Calculated properties

| Formula | Space group | System | Method | Remark | Result | measured |
|---|---|---|---|---|---|---|
| Ba₂CrO₆Ru | R3m | - | r2SCAN | - | net spin moment 0.00 μ_B/atom | - |
| BaCo₂O₃ | Imm2 | double counting: following, kelvin: 600 | PBEsol+DMFT at 600 K | - | proportion of states on the magnetic ions at the poorer edge of the DMFT band gap, defined as 0 if the gap is absent or set by a broad band 0.0 %; average long-lived magnetic moment of the Co atoms from DMFT 2.9 μ_B | - |
| IrNRe₃ | P6₃mc | - | r2SCAN | - | theoretical density 20.13 g/cm3; signed distance to the hull of all other phases (positive above) 105 meV/atom; cohesion energy 7.00 eV/atom; DOS at EF 0.50 per eV per atom | - |
| Sn4Ge3As2Te7 | Cm | - | r2SCAN+rVV10 | - | net spin moment 0.00 μ_B/atom | - |
| Na₂O₇S₂ | C2 | - | PBE | - | volume per atom 14.1 Å³ per atom | Na2O7S2 (P-1): volume = 12.47 Å³/atom (diffraction) |
| vacancy-ordered double perovskite Br₆Cs₂Ti | - | - | an optimally tuned hybrid with spin-orbit coupling | - | calculated band gap 4.00 eV | band gap = 1.78 eV (indirect) |
| AgClHgS | Pmma | - | HSE06 | - | calculated band gap 2.68 eV | - |
| H₂NaPd₂ | P3̄m1 | - | r2SCAN | - | H s partial density of states at the Fermi level 0.041 per eV per atom of any kind | - |
| FeRuO4 | I41md | - | r2SCAN+U | - | maximal altermagnetic spin-splitting energy 0.62 eV; average altermagnetic (AM) splitting of opposite-spin bands 0.134 eV | - |
| ordered SiSe₀.₅S₁.₅ | Cm | - | r2SCANh | - | calculated band gap 3.73 eV | - |
| CsZnVF6 | Imma | - | r2SCAN | - | largest atomic magnetic moment 1.51 μ_B; spontaneous magnetization 0.00 T; energy of the lowest non-ferromagnetic order relative to the ferromagnetic state -2 meV per magnetic atom | - |
| beta-BrNZr | - | - | PBE | - | net spin moment 0.00 μ_B/atom | - |
| CuI | Fm-3m | - | HSE06 | - | calculated Eg^dir 3.13 eV | CuI (F-43m): band gap = 2.95 eV |
| AlGd₂Re₂ | Immm | - | r2SCAN | - | volume per atom 21.5 Å³ per atom | - |
| Ga₂Ni₂O₅ | C2/m | - | r2SCAN | - | volume per atom 9.9 Å³ per atom | - |
| o-P₂Si | Pbam | - | r2SCAN+rVV10 | - | formation energy per atom -0.15 eV/atom | - |
| Tl4Ba3Se5 | R-3m | - | r2SCAN+rVV10 | - | shear modulus μ 12 GPa; elastic modulus 31 GPa | - |
| SeOBrCl | P-1 | - | r2SCAN+D4 | - | volume per atom 26.5 Å³ per atom | - |
| CrMnO₄Ti | P4₁ | - | r2SCAN+U | - | energy of the lowest non-ferromagnetic order relative to the ferromagnetic state -35 meV per magnetic atom | - |
| AgGd₂O₄ | Cmce | - | r2SCAN | - | calculated band gap 0.16 eV | - |
| Fe₅O₈ | C2 | - | r2SCAN | - | largest atomic magnetic moment 3.87 μ_B; spontaneous magnetization 0.00 T; energy of the lowest non-ferromagnetic order relative to the ferromagnetic state -226 meV per magnetic atom | - |
| DyPd2Ga | Pnma | - | PBE | 4f moments left out | net spin moment 0.00 μ_B/atom | - |
| O₆Sb₂Ti | P3 | - | r2SCAN+D4 | - | calculated Eg^dir 2.04 eV | - |
| RbRuBr6 | R-3m | transition: Néel | r2SCAN linear response, Monte Carlo | - | Néel temperature from linear-response theory 70 K | - |
| CaNaO₄Sb | P2/c | - | r2SCAN | - | formation energy per atom -2.13 eV/atom | - |
| EuN₄Nb₂Sc | P3̄m1 | - | the learned potential PET-OMATPES, at its own relaxed structure and not DFT's | - | volume V after geometry optimisation with a machine-learned force field 11.87 Å³ per atom; MLIP formation energy (MLIP-relaxed structures) -1.543 eV/atom; MLIP energy above competing phases (MLIP-relaxed structures) 5 meV/atom | - |
| Cl₂Pd₃S₄ | C2/m | - | HSE06 | - | calculated Eg^dir 1.76 eV | - |
| F₄Lu₂O₃Zr | Cm | - | r2SCAN | - | formation energy per atom -4.11 eV/atom | - |
| Lu₃O₆Sc | R3̄ | - | HSE06 | - | optical permittivity ε_opt 3.67; lowest Γ-point optical vibrational wavenumber 87 cm-1; highest phonon frequency at Γ with the non-analytical term correction 661 cm-1 | - |
| AgO | I41/a | - | PBE | - | shear modulus μ 21 GPa; elastic modulus 56 GPa | - |
| BiHgRb | P6₃/mmc | - | HSE06 | - | formation energy per atom -0.37 eV/atom | - |
| As₂Cs₂V | Ibam | element: V | PBEsol+U+V (U and V by linear response) | - | largest atomic magnetic moment from PBEsol+U+V 1.93 μ_B | - |